Calculated properties

- Ge₃Si (P4̄m2), (100) biaxial strain, ε = -2%: GGA-PBEsol volume 21.5 Å³/atom
- W3Mn3B4 (Amm2): MACE-MPA-0 (machine-learned potential) volume 10.0 Å³/atom
- CdZnSeS (Pmm2), -3% biaxial strain in the (001) plane: PBE+D4 volume 23.3 Å³/atom
- nickel tungstate (P2/c), uniaxial [001] strain of -0.75%: PET-OMat-S (machine-learned potential) volume 11.2 Å³/atom; vs experimental value: unstrained NiWO4 (P2/c): volume = 10.65 Å³/atom (diffraction)
- zinc-blende copper(I) chloride (F4̄3m), uniaxial [110] strain of +4.5%: r²SCAN volume 19.4 Å³/atom; vs experimental value: unstrained CuCl (F-43m): volume = 19.90 Å³/atom (diffraction)
- cadmium selenite (Pnma), (010) biaxial strain, ε = +0.8%: GGA-PBE volume 14.7 Å³/atom; vs experimental value: unstrained CdSeO3 (Pnma): volume = 13.43 Å³/atom (298 K, diffraction)
- InVO4 (I41/amd): GGA-PBEsol volume 12.2 Å³/atom; vs experimental value: InVO4 (Cmcm): volume = 13.53 Å³/atom (diffraction)
- hexagonal close-packed zinc: r2SCAN+SOC volume 14.4 Å³/atom; vs experimental value: volume = 15.21 Å³/atom (diffraction)
- AlGa₂P₃O₁₂ (C2), uniaxial [010] strain of +1%: GGA-PBE volume 13.7 Å³/atom
- ZrPI (P3m1): r2SCAN+rVV10 volume 28.0 Å³/atom
- Li₂RhGa (F4̄3m), (001) biaxial strain, ε = +1.5%: PET-OMat-S (machine-learned potential) volume 13.6 Å³/atom; vs experimental value: unstrained Li2RhGa (F-43m): volume = 13.72 Å³/atom (diffraction)
- AgP₂TaSe₆ (C2): PBE+D3(BJ) volume 23.2 Å³/atom
- Cu₂GaAlO₄ (P3̄m1), (101̄0) biaxial strain, ε = +3.6%: MACE-MPA-0 (machine-learned potential) volume 11.4 Å³/atom
- Ba2FeNbO6 (P4/mmm), -1% biaxial strain in the (110) plane: GGA-PBEsol (remark: not the ground state) volume 13.0 Å³/atom
- NiAs-type magnesium sulfide: GGA-PBEsol volume 17.5 Å³/atom; vs experimental value: MgS (Fm-3m): volume = 17.61 Å³/atom (diffraction)
- Ba₆TiSiO₁₀ (I4̄2m): GGA-PBEsol volume 17.0 Å³/atom
- SnSi₂O₆ (C2), uniaxial [100] strain of -1.5%: MACE-MPA-0 (machine-learned potential) volume 14.8 Å³/atom
- Ag₃Cu₃Sn₂ (Pmm2), (100) biaxial strain, ε = -1%: GGA-PBEsol volume 16.0 Å³/atom
- ZrTi₄V₂N₇ (R3m), (0001) biaxial strain, ε = -1%: PET-OMat-S (machine-learned potential) volume 9.6 Å³/atom
- Cd5S3Se2 (R3m), +2% biaxial strain in the (0001) plane: DFT-LDA volume 26.2 Å³/atom
- Cs₄PbCTe (R3m): WC volume 51.4 Å³/atom
- moschelite (mercurous iodide): r2SCAN+D3(BJ) volume 35.9 Å³/atom; vs experimental value: volume = 34.92 Å³/atom (150 K, diffraction)
- Ta₂NbN₃ (Imm2): GGA-PBEsol volume 10.7 Å³/atom
- MnCo₇ (P4/mmm), (110) biaxial strain, ε = +2%: GGA-PBE volume 11.6 Å³/atom
- Pb₂BiNbO₆ (Amm2), (010) biaxial strain, ε = -3%: GGA-PBE volume 17.6 Å³/atom
- RbZn2AsSe (I-4m2): r²SCAN volume 28.4 Å³/atom
- SrPbTi2O6 (P4/mmm), at 12 GPa: PET-OMAD-S (machine-learned potential) volume 11.2 Å³/atom
- PbCdI₄ (P3m1), (0001) biaxial strain, ε = +3.6%: r2SCAN+rVV10 volume 40.4 Å³/atom
- PtSnWSe₆ (P3m1): rev-vdW-DF2 volume 22.9 Å³/atom
- ZnCd5Te6 (P31m), +1% biaxial strain in the (0001) plane: Stillinger-Weber (force field) volume 33.4 Å³/atom
- InBNP (P3m1): rev-vdW-DF2 volume 14.9 Å³/atom
- Ta₂CN (P6̄m2): GGA-PBEsol volume 10.9 Å³/atom